{"formula": "BaSiH6", "sg": "Fm-3m", "xc": "DFT (PBEsol)", "ε_s": 9}
{"formula": "Ca2Ta2O7 (calcium tantalum oxide)", "sg": "P21", "xc": "r2SCAN meta-GGA", "ε_s": 30, "experiment": "Ca2Ta2O7 (monoclinic weberite polytype): static permittivity 22.6 (ceramic, microwave frequency, corrected for porosity)"}
{"formula": "NaAlSe2 (sodium aluminum selenide)", "sg": "P-3m1", "xc": "DFT-LDA", "ε_s": 13}
{"formula": "CuBiO2 (copper bismuth oxide)", "sg": "P21/m", "case": "-2.25% biaxial strain parallel to (001), zero out-of-plane strain", "xc": "DFT (PBEsol)", "remark": "doubtful", "ε_s": 23}
{"formula": "Cs2SnF6", "sg": "Fm-3m", "xc": "DFT (PBEsol)", "ε_s": 7}
{"formula": "HfSiO4", "sg": "F-43m", "case": "+2.4% uniaxial strain along [110]", "xc": "DFT (PBEsol)", "ε_s": 4, "experiment": "unstrained HfSiO4 (amorphous): static permittivity 11"}
{"formula": "SrSbAsO6", "sg": "P-31c", "xc": "DFT (PBEsol)", "ε_s": 10}
{"formula": "Li6UO6", "sg": "R-3m", "case": "+1% biaxial strain in the (0001) plane", "xc": "r2SCAN meta-GGA", "ε_s": 7}
{"formula": "NaCl (sodium chloride)", "xc": "DFT-LDA", "ε_s": 5, "experiment": "static permittivity 5.9"}
{"formula": "KCaHgSb", "sg": "P-43m", "xc": "DFT (PBEsol)", "remark": "doubtful", "ε_s": 35}
{"formula": "CaSrSiO4", "sg": "Cmcm", "xc": "DFT (PBEsol)", "ε_s": 17}
{"formula": "ScCsH2P2O8", "sg": "P21/c", "case": "uniaxial ε_[100] = +4.5%, ε_⊥ = 0", "xc": "r2SCAN+D3(BJ)", "ε_s": 8}
{"formula": "GeSiO4", "sg": "Pmmm", "xc": "DFT (PBEsol)", "ε_s": 13}
{"formula": "AlSc2InN4 (aluminum scandium indium nitride)", "sg": "P2/m", "xc": "DFT (PBEsol)", "ε_s": 51}
{"formula": "Mg2Sc2O5 (magnesium scandium oxide)", "sg": "P63/mmc", "xc": "DFT (PBEsol)", "ε_s": 16}
{"formula": "AgScSe2 (silver scandium selenide)", "sg": "P42/m", "xc": "DFT (PBEsol)", "ε_s": 9}
{"formula": "SrCaZr3O8 (strontium calcium zirconium oxide)", "sg": "Cm", "xc": "DFT (PBEsol)", "ε_s": 17}
{"formula": "KBiF6", "sg": "R-3", "xc": "N12", "ε_s": 8}
{"formula": "RbLiHgTe2 (rubidium lithium mercury telluride)", "sg": "I-4m2", "xc": "DFT-LDA", "remark": "doubtful", "ε_s": 15}
{"formula": "rock-salt RbF", "sg": "Fm-3m", "case": "ε_[110] = -1%, uniaxial", "xc": "DFT (PBEsol)", "ε_s": 7, "experiment": "unstrained RbF (Fm-3m): static permittivity 6.48 (293 K)"}
{"formula": "AlGaN2 (aluminum gallium nitride)", "sg": "P3m1", "case": "ε_[0001] = -2.4%, uniaxial", "xc": "DFT (PBEsol)", "ε_s": 9}
{"formula": "ScAsO3", "sg": "R3m", "xc": "DFT-LDA", "ε_s": 10}
{"formula": "Na2UO4", "sg": "Pbam", "case": "+3% shear strain between [100] and [010]", "xc": "r2SCAN meta-GGA", "ε_s": 10}
{"formula": "alpha-Y2Si2O7", "case": "ε_[001] = +1%, uniaxial", "xc": "r2SCAN meta-GGA", "ε_s": 13}